Computed values

When purple gold (AuAl2) ([110] axis strained uniaxially by +1%) is calculated with LDA, the average DOS within approximately ±0.2 eV of the Fermi level is 0.294 states/eV per atom and the average band velocity magnitude at EF is 11.31 10⁵ m/s.
When ScPt2Ga [P4/mmm, #123] is calculated with vdW-DF-cx, the average DOS within approximately ±0.2 eV of the Fermi level is 0.381 states/eV per atom.
We ran PBEsol on VFe [P4/mmm, #123] and found that its average DOS within approximately ±0.2 eV of the Fermi level is 1.324 states/eV per atom, its average band velocity magnitude at EF is 2.814 10⁵ m/s, its degree of spin polarisation around EF is 61.31 % and its maximum local spin moment is 0.984 μ_B. Experiment gives VFe (CsCl type, ordered, Pm-3m) an ordered moment of 1.14 μB (for Fe, approximate, derived from sublattice moments of 80% ordered sample).
We ran LDA (VWN) on Cr5Fe3 [Cmmm, #65] and found that its average DOS within approximately ±0.2 eV of the Fermi level is 1.183 states/eV per atom, its degree of spin polarisation around EF is 28.15 % and its maximum local spin moment is 1.781 μ_B.
When TaW7 [Immm, #71] is calculated with PBEsol, the average DOS within approximately ±0.2 eV of the Fermi level is 0.371 states/eV per atom, the VRH shear modulus G is 150.5 GPa, the polycrystalline Young's modulus (Hill) is 388.3 GPa, the Poisson's ratio (Hill) is 0.291, the longitudinal sound velocity vl (polycrystalline) is 5.155 km s⁻¹ and the transverse sound velocity vt of the polycrystalline aggregate is 2.801 km s⁻¹.
We ran BEEF-vdW on Ni2AgCu2Al5 [C2/m, #12] and found that its average DOS within approximately ±0.2 eV of the Fermi level is 0.283 states/eV per atom.
When VHf2TaSi4 [Pmmm, #47] (12 GPa) is calculated with r2SCAN, the average DOS within approximately ±0.2 eV of the Fermi level is 0.418 states/eV per atom.
When LaYMn4Si4 [Cmmm] is calculated with r²SCAN+rVV10, the average DOS within approximately ±0.2 eV of the Fermi level is 0.569 states/eV per atom, the degree of spin polarisation around EF is -35.65 % and the maximum local spin moment is 2.454 μ_B.
When V4Fe5Ge [P4/mmm, #123] is calculated with PBEsol, the average DOS within approximately ±0.2 eV of the Fermi level is 1.142 states/eV per atom, the degree of spin polarisation around EF is 62.52 %, the maximum local spin moment is 0.970 μ_B, the E_MCA (positive: easy axis, negative: easy plane) is 0.003 meV/atom, the E_MCA/V (easy axis positive) is 0.039 MJ/m³ and the element-resolved orbital moment for the most magnetic element is 0.007 μ_B.
When NbMoB2 [Amm2] (on the lattice of CrMoB2) is calculated with optB88-vdW, the average DOS within approximately ±0.2 eV of the Fermi level is 0.338 states/eV per atom and the average band velocity magnitude at EF is 6.252 10⁵ m/s.
When Ag2PdO2 [Immm, #71] is calculated with revTPSS, the average DOS within approximately ±0.2 eV of the Fermi level is 0.158 states/eV per atom.
We ran HSE06 on hcp Co [P63/mmc, #194] (-2.4% strain along [1-100], no Poisson relaxation) and found that its average DOS within approximately ±0.2 eV of the Fermi level is 0.505 states/eV per atom, its degree of spin polarisation around EF is -62.75 % and its maximum local spin moment is 2.038 μ_B. When unstrained Co (P63/mmc) is measured, the ordered moment is 1.71 μB (powder, for Co).